Calculated properties

rhombohedral SbI3 by r2SCAN+rVV10 => atomic volume 41 Å^3/atom [measured: volume 42.20 Å³/atom (diffraction)]
thiospinel MnCr2S4 by revPBE => atomic volume 19 Å^3/atom [measured: volume 18.45 Å³/atom (diffraction)]
corundum-type Mg4Ta2O9 by DFT-r2SCAN => atomic volume 11 Å^3/atom [measured: volume 10.82 Å³/atom (diffraction)]
IrAs3 in Im-3 by revPBE+D3 => atomic volume 19 Å^3/atom [measured: volume 18.97 Å³/atom (diffraction)]